DFT results

In experiments on unstrained Cs2O (R-3m), the smallest direct gap is 2.2 eV (powder, 4.2 K, optical absorption).
Q: What does HSE06@PBE give for anti-CdCl2-type cesium oxide (ε_biax = +2.4% in the (0001) plane, all other strains zero)?
A: The theoretical direct band gap is 2.769 eV.

Task: estimate the DFT-PBEsol result for CuAuTe2 (R-3m).
Answer: density of states within about 0.2 eV of the Fermi energy 0.482 states/eV per atom and average vF 8.579 10⁵ m/s